Task: estimate the PW91 result for perovskite BaSnO$_3$ (input structure: Amm2 (No. 38)).
Answer: calculated smallest direct gap 1.291 eV
Experiment gives BaSnO3 (Pm-3m) a smallest direct gap of 3.1 eV (cubic perovskite, single crystal, optical transmission).

Task: estimate the PBEsol result for Ga2AlN3 (space group P63mc).
Answer: volume 11.1 Å³/atom

Task: estimate the MACE-MPA-0+D3(BJ) (machine-learned potential) result for GaN$_5$O$_{14}$ (space group No. 82) ((001) plane strained biaxially by +4.5%).
Answer: energy relative to the unstrained cell 3.592 meV/atom and mean in-plane stress, positive in tension 0.929 GPa

Q: What does LDA give for ordered WS$_{1.5}$Te$_{0.5}$ (space group No. 187) (15% unlike-species pairs, P3m1 ordering) (remark: doubtful: the gap is so narrow that the bands may be crossed or inverted)?
A: The calculated band gap is 0.04 eV.

Q: What does LDA give for Li5TaO5 (space group C2/m) (remark: doubtful)?
A: The electron effective mass is 0.87 m_e.

Task: estimate the Stillinger-Weber (force field) result for Cd$_3$Hg$_2$Zn$_2$Te$_7$ (space group No. 160) ((0001) plane strained biaxially by +0.75%).
Answer: energy relative to the unstrained cell 0.965 meV/atom and mean in-plane stress, positive in tension 0.633 GPa

Q: What does PBEsol give for ZrTaSi4 (space group F222) (+3% uniaxial strain along [001])?
A: The longest distance from Zr to its first shell of neighbours is 3.316 Å and the mean transverse strain is -0.577 %.

Q: What does PBE give for rhombohedral BaTiO$_3$?
A: The calculated smallest direct gap is 3.042 eV.
In the lab, BaTiO3 (tetragonal, P4mm) shows a smallest direct gap of 3.13 eV (single crystal, 298 K, from k^2 extrapolation, optical absorption edge).